[r²SCAN] CsSc4Fe2Te2 (P4/mmm) (remark: the magnetic order is undecided): net magnetic moment μ = 0.13 μB per atom
[r²SCAN+rVV10] LiSe4TmZr (P4122, #91): density = 5.46 g/cm³, energy above the convex hull of competing phases = 17 meV/atom
[r²SCAN+rVV10] carbon monofluoride (P63mc, #186): cell volume per atom = 8.0 Å³/atom; vs observed: CF (I41/a): volume = 12.62 Å³/atom (125 K, diffraction)
[r²SCAN] (1 1 0)-oriented thortveitite-type indium germanate surface (C2/m, #12): ionization energy = 7.73 eV
[HSE] BBiCK2O6 (R-3m, #166): calculated band gap Eg = 4.53 eV
[r²SCAN+rVV10, against HSE06's band edges] As2Cd4Cs5I3Te2 (P4/mmm, #123), point defect Va_Te: donor ionization energy ΔED from the conduction band edge = 1.62 eV, acceptor charge transition level referenced to the VBM = 2.10 eV, depth ΔE of the deepest defect level from the closer of Ec and Ev = 0.50 eV
[the study of adsorption in HSE06 (starting from r²SCAN's structures)] CuGaOS (P21/c), (100) surface: HSE06 adsorption energy of CO = -0.47 eV
[r²SCAN] MAX-phase GaNTi2: G-modulus = 121 GPa, elastic modulus = 294 GPa
[r²SCAN] Ba3HfN6Ti2 (P4/nmm, #129): enthalpy of formation = -1.53 eV atom⁻¹
[r²SCAN] (0 1 2)-oriented CoFeMn surface (P21/m, #11): vacuum work function = 4.30 eV
[r²SCAN+rVV10] Cd12GeHg5S12Se6 (Cm, #8): enthalpy of formation = -0.56 eV atom⁻¹
[r²SCAN] DyO4Pa (R-3m, #166): cell volume per atom = 12.9 Å³/atom